DFT results

- rock-salt cesium fluoride: r2SCAN meta-GGA calculated band gap 6.11 eV [lab value: band gap 10.0 eV]
- delafossite ScCuO2 (R-3m): DFT (PBEsol) volume 12.5 Å³/atom [lab value: volume 12.75 Å³/atom (diffraction)]
- Ta (Im-3m): WC density of states within about 0.2 eV of the Fermi level 1.310 states/eV per atom, mean Fermi velocity 6.127 10⁵ m/s, Drude plasma energy (mean over directions) 9.102 eV, resistivity times mean free path, ρλ (mean over directions) 4.122 10⁻¹⁶ Ω m² [lab value: plasma energy 6.2 eV]
- tetragonal ordered InP0.5As0.5 (P-4m2, No. 115): DFT (PBEsol) (remark: without LO-TO splitting) highest zone-center phonon 296 cm-1
- rutile germanium dioxide, +1.5% biaxial strain in the (001) plane, other dimensions held: HSE06@PBE calculated smallest direct gap 3.088 eV [lab value: unstrained GeO2 (rutile, P42/mnm): band gap 4.68 eV (10 K, optical absorption)]
- wurtzite indium antimonide, started as wurtzite: DFT (PBEsol) density 5.668 g/cm³, mean distance to the nearest neighbour 2.821 Å, lattice constant a 4.599 Å, lattice constant c 7.567 Å, shortest distance from In to another atom 2.821 Å [lab value: InSb (P63mc): a = 4.571, c = 7.522 Å (nanostructure, X-ray diffraction); InSb (cubic, F-43m): density 5.775 g/cm³ (300 K)]
- cubic boron arsenide (F-43m, No. 216), +3.6% uniaxial strain along [111], other dimensions held: DFT-LDA energy relative to the unstrained cell 17.77 meV/atom, uniaxial stress, positive in tension 11.52 GPa
- tetragonal Ga2AsN (P-4m2, No. 115): DFT (PBEsol) density 5.777 g/cm³, mean distance to the nearest neighbour 2.135 Å, lattice constant a 3.598 Å, lattice constant c 5.072 Å, mean distance from the N site to its 4 nearest neighbours 2.058 Å